We ran PBE+D3(BJ) on orthorhombic AlBN₂ [Imm2, no. 44] and found that its unit-cell edge length a is 2.674 angstrom, its length of lattice vector b is 25.23 angstrom, its lattice parameter c is 4.554 angstrom, its crystal density is 2.845 g/cc, its mean NN distance is 1.629 angstrom and its mean nearest-neighbor distance d_NN(N) is 1.588 angstrom.

Measurements on Cs2PdI6 (Fm-3m) find a = 11.332 Å (single crystal, single-crystal X-ray diffraction). When vacancy-ordered double perovskite Cs₂PdI₆ is calculated with DFT-PBEsol, the unit-cell edge length a is 11.15 angstrom.

When mercury incorporated on the aluminum sublattice (site 4 of 4) in monoclinic GaAl₂N₃ [Cm, no. 8] (1 out of 12) is calculated with DFT-PBEsol, the unit-cell edge length a is 11.61 angstrom, the length of lattice vector b is 3.158 angstrom, the lattice parameter c is 7.510 angstrom, the mean distance between the dopant and its 4 nearest neighbours is 2.204 angstrom and the per-atom volume change ΔV/V_0 is 2.849 %.

When Zn2SSe [P-4m2] is calculated with DFT-PBE, the unit-cell edge length a is 3.951 angstrom and the lattice parameter c is 5.588 angstrom.

In the lab, TaB (orthorhombic, Cmcm) shows a density of 14.2 g/cm³ (298 K). We ran DFT-PBE on cubic TaB [Fm3̄m, no. 225] and found that its unit-cell edge length a is 4.595 angstrom, its crystal density is 13.12 g/cc, its mean NN distance is 2.298 angstrom and its shortest interatomic distance d_min is 2.298 angstrom.

We ran DFT-PBE on gallium incorporated on the cobalt sublattice in tetragonal CoCl₂ [I4̄2d, no. 122] (1 out of 10) and found that its unit-cell edge length a is 5.825 angstrom, its lattice parameter c is 9.933 angstrom, its mean distance between the dopant and its 4 nearest neighbours is 2.244 angstrom and its per-atom volume change ΔV/V_0 is 1.025 %.

When Ta2AsP [Imm2] is calculated with DFT-PBEsol, the unit-cell edge length a is 3.352 angstrom, the length of lattice vector b is 3.393 angstrom, the lattice parameter c is 11.46 angstrom, the crystal density is 11.92 g/cc, the mean NN distance is 2.538 angstrom and the shortest interatomic distance d_min is 2.510 angstrom.

When TiVZn6 [P4/mmm] is calculated with DFT-PBE, the unit-cell edge length a is 3.875 angstrom and the lattice parameter c is 7.735 angstrom.

Experimentally, ThCl4 (I41/amd) has a = 8.49 Å (β) and a density of 4.62 g/cm³ (298 K). We ran DFT-r2SCAN on β-ThCl₄ and found that its unit-cell edge length a is 8.540 angstrom, its lattice parameter c is 7.601 angstrom, its crystal density is 4.479 g/cc, its mean NN distance is 2.731 angstrom and its shortest interatomic distance d_min is 2.731 angstrom.

When orthorhombic AuCuSnBi [Pmm2, no. 25] is calculated with DFT-PBE, the unit-cell edge length a is 4.350 angstrom, the length of lattice vector b is 5.482 angstrom and the lattice parameter c is 7.751 angstrom.

When copper incorporated on the iron sublattice (next to 8 Co and 4 Pt) in tetragonal Fe₂Co₃Pt₃ [P4̄m2, no. 115] (with 25% copper) is calculated with DFT-PBEsol, the unit-cell edge length a is 3.708 angstrom, the lattice parameter c is 7.322 angstrom, the mean distance between the dopant and its 12 nearest neighbours is 2.578 angstrom and the per-atom volume change ΔV/V_0 is 0.115 %.

When monoclinic TiAl₄ [C2/m, no. 12] is calculated with DFT-PBE, the unit-cell edge length a is 9.759 angstrom, the length of lattice vector b is 3.277 angstrom, the lattice parameter c is 6.837 angstrom, the crystal density is 3.186 g/cc, the mean NN distance is 2.708 angstrom and the lattice angle β of the conventional cell is 132.0 deg.

When phosphorus incorporated on the oxygen sublattice (site 2 of 3) in orthorhombic CO₂ [Ima2, no. 46] (with 12.5% phosphorus) is calculated with DFT-PBEsol, the unit-cell edge length a is 9.278 angstrom, the length of lattice vector b is 6.986 angstrom, the lattice parameter c is 4.032 angstrom, the mean distance between the dopant and its 2 nearest neighbours is 1.936 angstrom and the per-atom volume change ΔV/V_0 is 16.31 %.

We ran PBE+D3(BJ) on Sb substituting for Te in Sn2S3Te [P3m1] (1 in 4) and found that its unit-cell edge length a is 3.716 angstrom, its lattice parameter c is 12.10 angstrom, its mean distance between the dopant and its 3 nearest neighbours is 2.984 angstrom and its per-atom volume change ΔV/V_0 is -0.556 %.

When orthorhombic InGaSTe [Pmn2₁, no. 31] is calculated with DFT-PBEsol, the unit-cell edge length a is 4.076 angstrom, the length of lattice vector b is 10.64 angstrom, the lattice parameter c is 4.619 angstrom, the crystal density is 5.703 g/cc, the mean NN distance is 2.590 angstrom and the shortest interatomic distance d_min is 2.522 angstrom.

We ran DFT-r2SCAN on orthorhombic Cd₃Se₂S [Cmc2₁, no. 36] and found that its unit-cell edge length a is 12.86 angstrom, its length of lattice vector b is 7.417 angstrom, its lattice parameter c is 6.978 angstrom, its crystal density is 5.264 g/cc, its mean NN distance is 2.585 angstrom and its shortest interatomic distance d_min is 2.550 angstrom.

When orthorhombic ZrTa₂C₃ [Immm, no. 71] is calculated with DFT-PBE, the unit-cell edge length a is 3.208 angstrom, the length of lattice vector b is 4.548 angstrom, the lattice parameter c is 9.642 angstrom, the crystal density is 11.55 g/cc, the mean NN distance is 2.249 angstrom and the shortest interatomic distance d_min is 2.239 angstrom.

We ran DFT-r2SCAN on Ag substituting for Ru in LaRu2P2 [I4/mmm] (10% Ag) and found that its unit-cell edge length a is 3.997 angstrom, its lattice parameter c is 11.30 angstrom, its mean distance between the dopant and its 4 nearest neighbours is 2.528 angstrom and its per-atom volume change ΔV/V_0 is 1.665 %.

When La2MnCoSi2 [P-4m2] is calculated with DFT-PBEsol, the unit-cell edge length a is 4.063 angstrom, the lattice parameter c is 7.006 angstrom, the crystal density is 6.431 g/cc, the mean NN distance is 2.545 angstrom and the average distance between Mn and its 4 nearest neighbours is 2.321 angstrom.

When lithium incorporated on the cadmium sublattice (site 4 of 4) in monoclinic MgCd₄Se₃Te₂ [Cm, no. 8] (1 out of 12) is calculated with DFT-PBEsol, the unit-cell edge length a is 14.60 angstrom, the length of lattice vector b is 4.297 angstrom, the lattice parameter c is 10.80 angstrom, the mean distance between the dopant and its 4 nearest neighbours is 2.581 angstrom and the per-atom volume change ΔV/V_0 is -1.455 %.

When orthorhombic YSc₂N₃ [Pmmm, no. 47] is calculated with DFT-PBEsol, the unit-cell edge length a is 3.254 angstrom, the length of lattice vector b is 4.616 angstrom and the lattice parameter c is 9.783 angstrom.

We ran DFT-PBE on indium incorporated on the mercury sublattice in cubic ordered HgTe₀.₇₅Se₀.₂₅ [P4̄3m, no. 215] (1 out of 16) and found that its unit-cell edge length a is 6.577 angstrom, its mean distance between the dopant and its 4 nearest neighbours is 2.832 angstrom and its per-atom volume change ΔV/V_0 is 0.668 %.

We ran r²SCAN+rVV10 on iron incorporated on the platinum sublattice (site 3 of 3) in monoclinic ordered PtS₀.₂₅Se₁.₇₅ [Pm, no. 6] (1 out of 8) and found that its unit-cell edge length a is 5.059 angstrom, its length of lattice vector b is 7.403 angstrom, its lattice parameter c is 6.400 angstrom, its mean distance between the dopant and its 6 nearest neighbours is 2.379 angstrom and its per-atom volume change ΔV/V_0 is -5.369 %.

We ran DFT-PBEsol on rubidium incorporated on the strontium sublattice in cubic BaSrSbVO₆ [F4̄3m, no. 216] (1 out of 4) and found that its unit-cell edge length a is 7.992 angstrom, its mean distance between the dopant and its 12 nearest neighbours is 2.931 angstrom and its per-atom volume change ΔV/V_0 is -0.291 %.